[r2SCAN+rVV10] orthorhombic tantalum oxide trifluoride (TaOF3) (Cmcm, no. 63): volume = 16 Å3/atom
[DFT-r2SCAN] tetragonal LiMoIr8 (P4/m, no. 83): volume = 14 Å3/atom
[DFT-r2SCAN] orthorhombic Ca2Pd3 (Immm, no. 71): volume = 21 Å3/atom
[DFT-PBE] LiIrAuIn4 (P4/mmm): volume = 21 Å3/atom
[DFT-r2SCAN] cubic RhIr (Fd-3m, no. 227): volume = 14 Å3/atom
[DFT-PBEsol] SrPd2H3 (Immm): volume = 12 Å3/atom
[DFT-r2SCAN] NaVN2 (P4/nmm): volume = 13 Å3/atom
[DFT-r2SCAN] tetragonal Zr2Pd2GaBi (P-4m2, no. 115): volume = 21 Å3/atom
[DFT-HSE06] cubic Ba2AuSb (Fm-3m, no. 225): volume = 35 Å3/atom
[r2SCAN+rVV10] monoclinic caesium dibromochloride (CsBr2Cl) (P2/m, no. 10): volume = 36 Å3/atom
[DFT-r2SCAN] cubic Mo6IrSi (Pm-3, no. 200): volume = 15 Å3/atom
[DFT-r2SCAN] rhombohedral Hf2NbP2N (R3m, no. 160): volume = 15 Å3/atom
[r2SCAN+D4] trigonal HfAs2Se2 (P-3m1, no. 164): volume = 25 Å3/atom
[r2SCAN+rVV10] β-indium(II) selenide: volume = 30 Å3/atom
[DFT-r2SCAN] monoclinic LiCdPS3 (Cc, no. 9): volume = 21 Å3/atom
[r2SCAN+rVV10] Be10P2Se7 (P42/nmc): volume = 16 Å3/atom
[DFT-r2SCAN] tetragonal Sc4Ni3 (I4/mmm, no. 139): volume = 17 Å3/atom
[r2SCAN+rVV10] LiSr2CuN2 (Pmmm): volume = 18 Å3/atom
[DFT-PBEsol] tetragonal SrZn(CN2)2 (I-42d, no. 122): volume = 13 Å3/atom
[DFT-r2SCAN] orthorhombic KBBr4 (Pnna, no. 52): volume = 31 Å3/atom
[r2SCAN+rVV10] orthorhombic bismuthyl fluoride (BiOF) (Pnma, no. 62): volume = 14 Å3/atom [expt.: BiOF (P4/nmm): volume = 14.66 Å³/atom (diffraction)]
[DFT-r2SCAN] rhombohedral Li2WO3(TeO3) (R3, no. 146): volume = 12 Å3/atom [expt.: Li2WO3(TeO3) (P21/c): volume = 12.21 Å³/atom (293 K, diffraction)]
[vdW-DF-cx] β-stannous selenide (Cmcm, no. 63): volume = 26 Å3/atom [expt.: SnSe (Fm-3m): volume = 27.27 Å³/atom (diffraction)]
[DFT-r2SCAN] tetragonal RbAg2PO4 (I-42m, no. 121): volume = 15 Å3/atom
[r2SCAN+rVV10] hexagonal ordered Sr0.5Ca0.5As (P-62m, no. 189): volume = 28 Å3/atom
[r2SCAN+D4] monoclinic TiH2Se3 (P2_1, no. 4): volume = 22 Å3/atom
[DFT-r2SCAN] monoclinic titanium(IV) oxide (TiO2) (P2_1/c, no. 14): volume = 10 Å3/atom [expt.: TiO2 (P42/mnm): volume = 10.40 Å³/atom (diffraction)]
[r2SCAN+rVV10] InHf2N3 (R-3m): volume = 14 Å3/atom
[r2SCAN+rVV10] Ag2ScInS4 (R-3m): volume = 19 Å3/atom
[r2SCAN+rVV10] monoclinic CaY2Te4 (P2/m, no. 10): volume = 34 Å3/atom
[DFT-r2SCAN] orthorhombic YSiB (Imma, no. 74): volume = 15 Å3/atom
[vdW-DF3-opt2] trigonal CdPO3 (P-31m, no. 162): volume = 14 Å3/atom